According to RS-DDH, silica (SiO2) in P6322, no. 182 has a calculated energy band gap of 9.96 eV. When SiO2 (amorphous, fused silica) is measured, the band gap is 9.0 eV (298 K).
According to GGA-PBEsol, Na4UO5 in I4/m (+0.75% uniaxial strain along [001]) has a calculated energy band gap of 2.19 eV.
At the DFT-LDA level, GaPbBi2 in Fm-3m, no. 225 shows a calculated energy band gap of 0.00 eV.
According to r2SCAN meta-GGA, TiCu2Al in Fm-3m (+2.4% biaxial strain in the (111) plane) has a calculated energy band gap of 0.00 eV.
According to r2SCAN meta-GGA, PdSn4 in Ccce, no. 68 (+2% equibiaxial strain in (001)) has a calculated energy band gap of 0.00 eV.
According to HSE06@PBE, ordered In0.125Ga0.875Se0.875S0.125 in P3m1, no. 156 (+1% equibiaxial strain in (0001)) has a calculated energy band gap of 1.36 eV.
According to HSE06 hybrid DFT, ordered Sn0.25Ge0.5Si0.25C in Aem2, no. 39 has a calculated energy band gap of 2.13 eV.
According to HSE06+D3(BJ), NbMo3S4Se4 in P-6m2 has a calculated energy band gap of 0.00 eV.
At the HSE06+D3(BJ) level, PdO2F2 in P-1, no. 2 (+1.6% equibiaxial strain in (100)) shows a calculated energy band gap of 2.09 eV.
At the HSE06 hybrid DFT level, PtCu3 in Pmm2 shows a calculated energy band gap of 0.00 eV. When PtCu3 (disordered fcc (A1), Fm-3m) is measured, the band gap is 0 eV (metallic, no gap).
According to WC, AuSbO2 in R-3m, no. 166 (-3% (0001) biaxial strain, out-of-plane dimension fixed) has a calculated energy band gap of 0.00 eV.
At the vdW-DF-cx level, beta-molybdenum digermanide in I4/mmm, no. 139 ([100] axis strained by +3%, remaining dimensions unchanged) shows a calculated energy band gap of 0.00 eV. Measurements on unstrained MoGe2 (phase not stated) find a band gap of 0 eV (metallic, no gap).
At the GW (G0W0 from r2SCAN) level, C5H4N2O3Se2 in P-1, no. 2 shows a calculated energy band gap of 4.30 eV.
According to SCAN, Mg2Zr4CN in P-3m1 has a calculated energy band gap of 0.00 eV.
At the HSE06 hybrid DFT level, MgCd2Sc6Ga3 in C2/m, no. 12 shows a calculated energy band gap of 0.00 eV.
At the HSE06 hybrid DFT level, Al4N2AsSb in P-4m2 (on the lattice of Ga4N2AsSb) shows a calculated energy band gap of 0.00 eV.
At the DFT-LDA level, C14H10N4Se4 in P-1, no. 2 shows a calculated energy band gap of 0.00 eV.
According to rev-vdW-DF2, Pb5CdSe3S3 in P4/mmm has a calculated energy band gap of 0.24 eV.
According to mBJ, Ruddlesden-Popper barium orthostannate (+4.5% [110]/[001] shear strain) has a calculated energy band gap of 4.11 eV.
At the HSE06 hybrid DFT level, Pd3IrTe6 in Cm, no. 8 shows a calculated energy band gap of 0.00 eV.
At the DFT-LDA level, W2SnTe4Se2 in P3m1 shows a calculated energy band gap of 0.00 eV.
According to HSE12s, Mg5RhZn in P4/mmm, no. 123 has a calculated energy band gap of 0.00 eV.
At the SOGGA level, TiNb2WCo2 in I4mm, no. 107 (-1.5% equibiaxial strain in (001)) shows a calculated energy band gap of 0.00 eV.
At the GGA-PBEsol level, Ta6MoW4Ir in Imm2, no. 44 shows a calculated energy band gap of 0.00 eV.
At the M06-SX level, K3AuSn4 in Pmmn, no. 59 shows a calculated energy band gap of 0.99 eV.
According to DD-RSH-CAM, MgSnO3 in Cmcm has a calculated energy band gap of 5.03 eV. As measured, MgSnO3 (phase not stated) has an optical gap of 3.38 eV (film, direct allowed, spray-deposited from 1:1 Mg:Sn solution, annealed at 500 C, Tauc plot).
According to rev-vdW-DF2, Bi2Ge3O9 in P63/m, no. 176 (-2.4% equibiaxial strain in (11-20)) has a calculated energy band gap of 2.93 eV.
According to HISS, 3R-tantalum diselenide in R3m, no. 160 (at a pressure of 4 GPa) has a calculated energy band gap of 0.00 eV. As measured, TaSe2 (R3m) at ambient pressure has a band gap of 0 eV (a metal, no gap).
According to HSE06 hybrid DFT, CuIrSnSe4 in Imma, no. 74 has a calculated energy band gap of 0.93 eV.
According to HSE06 hybrid DFT, RuCo2NiAl2 in P3m1, no. 156 (at a pressure of 7.5 GPa) has a calculated energy band gap of 0.00 eV.
At the HSE06 hybrid DFT level, ordered CrSeCl0.5I0.5 in Pmm2, no. 25 (+3% equibiaxial strain in (001)) shows a calculated energy band gap of 0.94 eV.
According to HSE12, IrPd3 in Pm-3m has a calculated energy band gap of 0.00 eV.